{"formula": "ScCoH6", "sg": "C2/m, monoclinic", "xc": "r²SCAN", "volume [Å³/atom]": 6.5}
{"formula": "SmRu7", "sg": "Fm-3m, cubic", "xc": "PBE", "volume [Å³/atom]": 15.2}
{"formula": "antiperovskite Y3InC", "xc": "r²SCAN", "volume [Å³/atom]": 23.8}
{"formula": "molybdenum mononitride (MoN)", "sg": "P63/mmc, hexagonal", "lab value": "MoN (P63mc): volume = 10.01 Å³/atom (diffraction)", "xc": "r²SCAN", "volume [Å³/atom]": 10.0}
{"formula": "OsAl2", "sg": "I4/mmm", "case": "no spin", "xc": "r²SCAN", "volume [Å³/atom]": 13.8}
{"formula": "Mn5O8", "sg": "C2/m", "lab value": "volume = 10.42 Å³/atom (diffraction)", "xc": "HSE06", "volume [Å³/atom]": 10.4}
{"formula": "CsZr5As3", "sg": "Cmcm, orthorhombic", "xc": "r²SCAN", "volume [Å³/atom]": 25.1}
{"formula": "Mn3SeS2", "sg": "Cmcm, orthorhombic", "xc": "r²SCAN", "volume [Å³/atom]": 17.9}
{"formula": "Cs2NpBr6", "sg": "Fm-3m, cubic", "xc": "r2SCAN+rVV10", "volume [Å³/atom]": 36.7}
{"formula": "RbLiO", "sg": "P4/nmm, tetragonal", "lab value": "RbLiO (Pnma): volume = 17.11 Å³/atom (diffraction)", "xc": "r²SCAN", "volume [Å³/atom]": 15.6}
{"formula": "K3TaS4", "sg": "I-43m", "lab value": "K3TaS4 (Pnma): volume = 29.71 Å³/atom (293 K, diffraction)", "xc": "r²SCAN", "volume [Å³/atom]": 29.2}
{"formula": "MnFe2O4", "sg": "Imma", "lab value": "MnFe2O4 (Fd-3m): volume = 10.96 Å³/atom (diffraction)", "xc": "r2SCAN+U", "volume [Å³/atom]": 11.0}
{"formula": "HgPd2Se3", "sg": "P-3m1, trigonal", "xc": "r²SCAN", "volume [Å³/atom]": 21.2}
{"formula": "KSnSb", "sg": "P63mc", "lab value": "volume = 35.89 Å³/atom (diffraction)", "xc": "rev-vdW-DF2", "volume [Å³/atom]": 36.5}
{"formula": "PX-phase lead titanate", "lab value": "volume = 14.65 Å³/atom (293 K, diffraction)", "xc": "PBE", "volume [Å³/atom]": 15.3}
{"formula": "LuZrFe4", "sg": "F-43m, cubic", "xc": "r²SCAN", "volume [Å³/atom]": 15.2}
{"formula": "SrPd3H", "sg": "Pm-3m, cubic", "xc": "r²SCAN", "volume [Å³/atom]": 15.1}
{"formula": "SrCuCrF7", "sg": "C2/c, monoclinic", "xc": "HSE06", "volume [Å³/atom]": 14.3}
{"formula": "orthorhombic strontium hafnate", "sg": "Pnma, orthorhombic", "xc": "PBE", "volume [Å³/atom]": 13.9}
{"formula": "CsY5CoI8", "sg": "P4/m", "xc": "r2SCAN+U+rVV10", "volume [Å³/atom]": 36.2}
{"formula": "SrAu", "sg": "Pm-3m, cubic", "lab value": "SrAu (P21/m): volume = 29.10 Å³/atom (diffraction)", "xc": "PBE", "volume [Å³/atom]": 28.4}
{"formula": "Nb7Sb", "sg": "Im-3m", "xc": "PBE", "volume [Å³/atom]": 18.4}
{"formula": "DySF", "sg": "Pnma", "xc": "PBE", "volume [Å³/atom]": 17.0}
{"formula": "BaHfS3", "sg": "Pnma", "xc": "PBE", "volume [Å³/atom]": 24.9}